DFT-LDA run on rocksalt CaO [Fm-3m, no. 225], -1% biaxial strain in the (110) plane finished: mean atomic volume = 13 Å3/atom [expt.: unstrained CaO (Fm-3m): volume 13.94 Å³/atom (298 K, diffraction)]
PET-MAD-S 1.6 (machine-learned potential) run on orthorhombic Fr2MgTe2 [Ibam, no. 72] finished: mean atomic volume = 46 Å3/atom
r²SCAN run on cubic NiCu7 [Fm-3m, no. 225] finished: mean atomic volume = 11 Å3/atom
r²SCAN+D4 run on rhombohedral Cs3TeO3F3 [R3, no. 146] finished: mean atomic volume = 21 Å3/atom
optB88-vdW run on tetragonal AuGaTe2 [I-42d, no. 122] finished: mean atomic volume = 32 Å3/atom
r²SCAN run on monoclinic AlInSSe2 [Cc, no. 9] finished: mean atomic volume = 27 Å3/atom
mBEEF run on trigonal TiNb3C2 [P3m1, no. 156] finished: mean atomic volume = 14 Å3/atom
AM05 run on zincblende CdSe, -1.6% uniaxial strain along [111] finished: mean atomic volume = 29 Å3/atom [expt.: unstrained CdSe (P63mc): volume 28.05 Å³/atom (diffraction)]
PET-OMat-S (machine-learned potential) run on rhombohedral Ge4SSeTe2 [R3m, no. 160] finished: mean atomic volume = 29 Å3/atom
GGA-PBEsol run on Ga2AlPSb2 [Imm2] finished: mean atomic volume = 26 Å3/atom
GGA-PBEsol run on monoclinic Al3PAsSb [Cm, no. 8] finished: mean atomic volume = 24 Å3/atom
GGA-PBEsol run on InAl6N7 [R3m], +1% uniaxial strain along [0001] finished: mean atomic volume = 11 Å3/atom
vdW-DF-cx run on monoclinic BiSbSe2Te [P21/m, no. 11], at 3 GPa finished: mean atomic volume = 27 Å3/atom
HSE run on trigonal Ge3C [P-3m1, no. 164] finished: mean atomic volume = 17 Å3/atom
HSE run on trigonal Mg2Hg2SSe3 [P3m1, no. 156], -1% biaxial strain in the (10-10) plane finished: mean atomic volume = 27 Å3/atom
GGA-PBEsol run on tetragonal MgInCu [P4/nmm, no. 129] finished: mean atomic volume = 19 Å3/atom
HSE12s+SOC run on tetragonal SrAuCuSi2 [I-4m2, no. 119] finished: mean atomic volume = 19 Å3/atom
N12 run on PbSi6C2Ge5 [R3m] finished: mean atomic volume = 19 Å3/atom
GGA-PBEsol run on GeSi6C [R3m], +0.8% uniaxial strain along [1-100] finished: mean atomic volume = 18 Å3/atom
PET-MAD-S 1.6 (machine-learned potential) run on orthorhombic ordered MgS0.6Te0.4 [Imm2, no. 44] finished: mean atomic volume = 27 Å3/atom
PET-OMAD-S+D3(BJ) (machine-learned potential) run on InSb-I finished: mean atomic volume = 33 Å3/atom [expt.: volume 33.85 Å³/atom (diffraction)]
HSE run on Zr2PdAuCu2In2 [P-4m2] finished: mean atomic volume = 18 Å3/atom
HSE run on orthorhombic CuGaSn [Fmmm, no. 69] finished: mean atomic volume = 18 Å3/atom
PET-OMat-S (machine-learned potential) run on Heusler TiRu2Al [Fm-3m, no. 225] finished: mean atomic volume = 14 Å3/atom
MACE-MPA-0 (machine-learned potential) run on rhombohedral Sc2GeC [R3m, no. 160] finished: mean atomic volume = 17 Å3/atom
PBEsol+D3 run on monoclinic AuAlS2 [C2/c, no. 15], +1.5% biaxial strain in the (001) plane finished: mean atomic volume = 18 Å3/atom
rVV10 run on γ-H4NBr [P4/nmm, no. 129] finished: mean atomic volume = 11 Å3/atom [expt.: volume 11.70 Å³/atom (diffraction)]
HSE run on tetragonal BeCuAgSnTe4 [I-4, no. 82] finished: mean atomic volume = 29 Å3/atom
HSE06+D3 run on monoclinic Li2TeI4Br2 [C2, no. 5] finished: mean atomic volume = 34 Å3/atom
GGA-PBEsol run on orthorhombic Ti2TaC3 [Immm, no. 71] finished: mean atomic volume = 10 Å3/atom
r²SCAN run on rhombohedral CsBiSTe [R3m, no. 160] finished: mean atomic volume = 36 Å3/atom
MACE-MPA-0 (machine-learned potential) run on PtMn [Pm-3m] (remark: not the ground state) finished: mean atomic volume = 15 Å3/atom [expt.: PtMn (P4/mmm): volume 14.66 Å³/atom (diffraction)]